When Y2Ni3AuGe4 [P-4m2] is calculated with r2SCAN, the atomic volume is 16.6 Å3/atom.
We ran r2SCAN+rVV10 on C6H22Cl4N2Sn [P-1] and found that its atomic volume is 10.2 Å3/atom. As measured, it has a volume of 10.92 Å³/atom (297 K, diffraction).
We ran r2SCAN+rVV10 on K4SbBr [C2/c] and found that its atomic volume is 46.3 Å3/atom.
When Cs3Pb2P7O21 [P-1] is calculated with r2SCAN, the atomic volume is 16.4 Å3/atom. Experimentally, Cs3Pb2P7O21 (P-1) has a volume of 16.29 Å³/atom (diffraction).
When CuC10N2H6I4Br2 [P-1] is calculated with r2SCAN+rVV10, the atomic volume is 17.5 Å3/atom. When CuC10N2H6I4Br2 (P-1) is measured, the volume is 18.18 Å³/atom (293 K, diffraction).
We ran r2SCAN on MgAgAu2Zn [P21/m] and found that its atomic volume is 16.8 Å3/atom.
We ran r2SCAN+rVV10 on C3H7FeN2O2S [P-1] and found that its atomic volume is 10.5 Å3/atom. Experiment gives it a volume of 11.21 Å³/atom (273 K, diffraction).
When Tl4PaSe4 [C2/m] is calculated with r2SCAN+rVV10, the atomic volume is 30.6 Å3/atom.